First-principles data

[r2SCAN] TaRhNiAu [I4̄m2]: density = 15.37 g/cm³, mean distance to the nearest neighbour = 2.723 Å, lattice constant a = 3.936 Å, lattice constant c = 7.528 Å, mean distance from the Au site to its 12 nearest neighbours = 2.743 Å
[PBEsol] Na2In2SeTe3 [C2]: density = 4.325 g/cm³, mean distance to the nearest neighbour = 2.735 Å, lattice constant a = 13.03 Å, lattice constant b = 7.174 Å, lattice constant c = 7.041 Å, β of the conventional cell = 120.6 °
[r2SCAN] SrAgSb [P6₃/mmc]: density = 6.132 g/cm³, mean distance to the nearest neighbour = 3.010 Å, lattice constant a = 4.779 Å, lattice constant c = 8.688 Å, mean distance from the Sr site to its 14 nearest neighbours = 3.630 Å [experiment: a = 4.763, c = 8.534 Å (single crystal, powder XRD)]
[r2SCAN] Ni6SiGa [P4/mmm]: density = 8.698 g/cm³, mean distance to the nearest neighbour = 2.446 Å, lattice constant a = 3.503 Å, lattice constant c = 7.001 Å, mean distance from the Ga site to its 12 nearest neighbours = 2.504 Å
[PBEsol] Co7Al2 [P-3m1]: density = 7.869 g/cm³, mean distance to the nearest neighbour = 2.408 Å, lattice constant a = 3.948 Å, lattice constant c = 7.291 Å, mean distance from the Co site to its first shell of neighbours = 2.491 Å
[r2SCAN+D3(BJ)] Hg3As2I2 [P-1]: density = 7.633 g/cm³, mean distance to the nearest neighbour = 2.671 Å, lattice constant a = 3.993 Å, lattice constant b = 6.747 Å, lattice constant c = 8.639 Å, mean distance from the As site to its 5 nearest neighbours = 2.794 Å
[HSE06] SiO₂ [Ama2]: density = 2.142 g/cm³, mean distance to the nearest neighbour = 1.609 Å, lattice constant a = 8.356 Å, lattice constant b = 8.848 Å, lattice constant c = 5.039 Å, mean distance from the Si site to its 4 nearest neighbours = 1.609 Å [experiment: SiO2 (amorphous, fused quartz glass): density 2.2 g/cm³ (293 K)]
[r2SCAN] Nb₂GaSb₃ [P4̄m2]: density = 8.402 g/cm³, mean distance to the nearest neighbour = 2.834 Å, lattice constant a = 3.831 Å, lattice constant c = 8.361 Å, mean distance from the Nb site to its 9 nearest neighbours = 2.907 Å